DFT results

* tetragonal ZnIn₂GeN₄ (space group I4̄2m, #121): WC calculated smallest direct gap 0.445 eV
* MgSO4 (space group Cmcm), at 5 GPa: DFT-PBEsol bulk modulus 95 GPa [observed: MgSO4 (Cmcm): bulk modulus 64.11 GPa (neutron powder diffraction to 6.4 GPa at room temperature)]